{"formula": "Al3As2Sb", "sg": "I-4m2", "xc": "PBE", "transverse speed of sound in a polycrystal [km/s]": 3.044, "elastic Debye temperature [K]": 341.5}
{"formula": "AsO₇VZn₂", "sg": "C2/m", "case": "C2/m ordering, 0% unlike pairs", "xc": "PBE0", "remark": "doubtful: it includes the strain energy of another functional's geometry", "energy relative to the Cm order [meV/atom]": 11.62}
{"formula": "Ni4GeSi3", "sg": "Pm", "case": "-2.4% biaxial strain in the (001) plane", "xc": "LDA", "density of states within about 0.2 eV of the Fermi level [states/eV per atom]": 0.304, "energy relative to the unstrained cell [meV/atom]": 13.82, "mean in-plane stress, positive in tension [GPa]": -7.769}
{"formula": "moissanite-6H (CSi)", "case": "relaxed from P63mc polymorph 1", "experiment": "volume = 10.36 Å³/atom (6-layer polytype, diffraction)", "xc": "r2SCAN", "volume [Å³ per atom]": 10.3}
{"formula": "Tl2SnCl6", "sg": "Fm-3m", "case": "+1.6% biaxial strain in the (110) plane, other dimensions held", "xc": "PBE", "electron effective mass [electron masses]": 0.59}
{"formula": "BaO₆SnZr₂", "sg": "Pmm2", "xc": "MACE-MPA-0 (machine-learned potential)", "remark": "without LO-TO splitting", "highest zone-center phonon [cm⁻¹]": 669}
{"formula": "CoMn₂Ni", "sg": "Pmmm", "case": "(001) in-plane biaxial strain of -1%", "xc": "AM05", "magnetic moment [μB per atom]": 0.00}
{"formula": "HfSiO4", "sg": "P-4m2", "experiment": "HfSiO4 (hafnon (zircon structure), I41/amd): formation enthalpy = -2050.6 kJ/mol (298 K, drop solution calorimetry)", "xc": "PBE", "formation energy [eV per atom]": -2.56}